DFT results

Compound & Symmetry & Case & Theory & Volume [Å³/atom] & measured \\
\hline
sphalerite zinc telluride & - & - & LDA & 27 & volume = 28.22 Å³/atom (diffraction) \\
hcp magnesium & - & -1.5% isotropic strain within the (0001) plane & r²SCAN & 22 & unstrained Mg (P63/mmc): volume = 23.24 Å³/atom (diffraction) \\
TiRuRhAl & P4mm & - & r²SCAN & 14 & - \\
rock-salt magnesium oxide & - & - & SevenNet-l3i5 (machine-learned potential) & 10 & volume = 9.34 Å³/atom (diffraction) \\
MgCu2 & P6/mmm & - & r²SCAN & 14 & MgCu2 (Fd-3m): volume = 14.42 Å³/atom (diffraction) \\
HfNbC2 & P4/mmm & 1 + 1 superlattice & GGA-PBEsol & 12 & - \\
B1 lithium fluoride & - & - & PBE+D3(BJ) & 8 & volume = 8.17 Å³/atom (diffraction) \\
chalcopyrite LiInTe2 & I-42d & - & PET-OMAD-S (machine-learned potential) & 32 & - \\
D022 tantalum trialuminide & - & - & MACE-MPA-0 (machine-learned potential) & 15 & volume = 15.75 Å³/atom (293 K, diffraction) \\
Ti2CN & P4/mmm & - & GFN1-xTB (tight binding) & 10 & - \\
hcp cadmium & P63/mmc & at a pressure of 2 GPa & r²SCAN & 21 & Cd (P63/mmc) at ambient pressure: volume = 21.59 Å³/atom (diffraction) \\
ZrWAl6 & P4/mmm & - & r²SCAN & 16 & - \\